Within HSE06@PBE, a (100) film of GaAl2As3 (about 8 Å thick ({110} on the underlying cubic axes), with P for the outermost As) is found to have a computed smallest direct gap of 2.258 eV. Within HSE06@PBE, the (11-20) facet of ordered Cd0.5Zn0.5Te (P3m1) (4.5 Å film) is found to have a computed smallest direct gap of 3.144 eV. Within HSE03, the (110) facet of zinc blende gallium(III) arsenide (F-43m) (6.0 Å film) is found to have a computed smallest direct gap of 1.336 eV. In experiments on bulk GaAs (zincblende, F-43m), the band gap is 1.42 eV (297 K, earlier measurement quoted from literature). A sheet of HfZrSe4 (C2/m) (1 layer) was studied in HSEsol, where its computed smallest direct gap equals 1.042 eV. Within HSE06@PBE, the (010) facet of beta-digallium triselenide (5.8 Å film) is found to have a computed smallest direct gap of 2.543 eV. Measurements on bulk Ga2Se3 (β, Cc) find a band gap of 1.98 eV (300 K, electrical). Within PBE+D4, Cd2In2O5 (P-3m1) is found to have a computed smallest direct gap of 0.598 eV. Within HSE06@PBE, the (11-20) facet of ordered Mg0.25Zn0.75O (P3m1) (6.5 Å film) is found to have a computed smallest direct gap of 3.569 eV. When Mg0.25Zn0.75O (alloy, wurtzite, P63mc) is measured, the band gap is 3.8 eV (film, 300 K, optical absorption). Within PBEsol, the (100) surface of orthorhombic MgGeN2 (Pna21) (11.0 Å film) is found to have a computed smallest direct gap of 1.451 eV. When MgGeN2 (Pna21) is measured, the band gap is 4.28 eV (film, optical transmittance). Within PBEsol, the (11-20) surface of CaCuP (P63/mmc) (6.0 Å film) is found to have a computed smallest direct gap of 0.504 eV. The (111) facet of fluorite-type lead difluoride (6.9 Å film) was studied in HSE06@PBE, where its computed smallest direct gap equals 6.036 eV. Measurements on bulk PbF2 (Fm-3m) find a band gap of 5.84 eV (298 K, reflectance). The (010) facet of ordered AlP0.5As0.25Sb0.25 (Cm) (10.1 Å film) was studied in PBEsol, where its computed smallest direct gap equals 0.873 eV. Within HSE06@PBE, the (100) facet of GaAl2N2As (P21) (10.3 Å film) is found to have a computed smallest direct gap of 2.723 eV. The (100) facet of anatase-type zirconium oxide (4.0 Å film) was studied in PBE, where its computed smallest direct gap equals 4.062 eV. Experimentally, bulk ZrO2 (monoclinic, P21/c) has a smallest direct gap of 5.3 eV (electron energy loss spectroscopy). Within r²SCAN, the (11-20) facet of Ga2CO (P3m1) (5.0 Å film) (remark: doubtful: the gap is so narrow that the bands may be crossed or inverted) is found to have a computed smallest direct gap of 0.233 eV. Within PBEsol, ordered Ga0.6Al0.4As0.8Sb0.2 (Imm2) is found to have a computed smallest direct gap of 0.402 eV. The (100) facet of α-magnesium dihydride (P42/mnm) (15.6 Å film) was studied in HSE06, where its computed smallest direct gap equals 4.683 eV. TiAsI (P3m1) was studied in HSEsol, where its computed smallest direct gap equals 1.397 eV. ordered Hf0.5Ti0.5S2 (Pc) was studied in r²SCAN, where its computed smallest direct gap equals 0.821 eV. Within r²SCAN, GeSb2Se4 (R3m) is found to have a computed smallest direct gap of 0.414 eV. K4HfCS6 (Imm2) was studied in r²SCAN, where its computed smallest direct gap equals 2.376 eV. Within rev-vdW-DF2, a 2D form of Bi2Te2Se (R-3m) (3 layers) is found to have a computed smallest direct gap of 0.362 eV. Measurements on bulk Bi2Te2Se (R-3m) find a band gap of 0.3 eV. Within LDA, the (100) facet of scandium orthoaluminate (C2/m) (10.6 Å film) is found to have a computed smallest direct gap of 3.462 eV. A 2D form of lead dibromide (R-3m) (3 layers) was studied in HSE06, where its computed smallest direct gap equals 3.502 eV. When bulk PbBr2 (Pnma) is measured, the optical gap is 3.93 eV (8 K, two-photon excitation spectroscopy). Within HSE06@PBE, the (111) facet of calcium dichloride (Fm-3m) (7.6 Å film) is found to have a computed smallest direct gap of 6.975 eV. In the lab, bulk CaCl2 (Pnnm) shows a band gap of 10.5 eV (single crystal, XPS and quantum yield). The (11-20) facet of KO3Br (R3m) (5.9 Å film) was studied in r²SCAN, where its computed smallest direct gap equals 5.113 eV. Within HSE06@PBE, the (0001) facet of α-gallia (6.8 Å film) is found to have a computed smallest direct gap of 4.546 eV. In experiments on bulk Ga2O3 (α (corundum), R-3c), the smallest direct gap is 5.3 eV. The (100) facet of aluminium tantalate (C2/m) (11.6 Å film) was studied in LDA, where its computed smallest direct gap equals 3.800 eV. Within LDA, a sheet of MoSSe (P63mc) (1 layer) is found to have a computed smallest direct gap of 1.676 eV. ordoñezite (zinc antimonate) was studied in PBE+D3(BJ), where its computed smallest direct gap equals 0.643 eV. In the lab, it shows a band gap of 3.35 eV (powder, UV-vis diffuse reflectance). Within HSE06@PBE, the (11-20) facet of calcium nitride bromide (R-3m) (3.7 Å film) is found to have a computed smallest direct gap of 1.956 eV. The (11-20) surface of wurtzite GaSb (P63mc) (8.6 Å film) was studied in PBEsol, where its computed smallest direct gap equals 1.297 eV. Measurements on GaSb (P63mc) find a band gap of 0.84 eV (nanostructure, monochromated valence EELS onset). Within HSE06@PBE, the (110) facet of zinc blende Si0.5Ge0.5 (5.9 Å film, hydrogen-capped) is found to have a computed smallest direct gap of 2.165 eV.